Computed values

RbBF4 (#216) was studied in r2SCAN meta-GGA, where its average volume per atom equals 16.5 Å³/atom. Experimentally, RbBF4 (Pnma) has a volume of 15.61 Å³/atom (diffraction).
BaHgTl (#194) was studied in r2SCAN meta-GGA, where its average volume per atom equals 33.2 Å³/atom.
CsHgI3 (#62) was studied in r2SCAN+rVV10, where its average volume per atom equals 42.8 Å³/atom.
Within r2SCAN meta-GGA, Li2CaC (#191) is found to have an average volume per atom of 17.0 Å³/atom.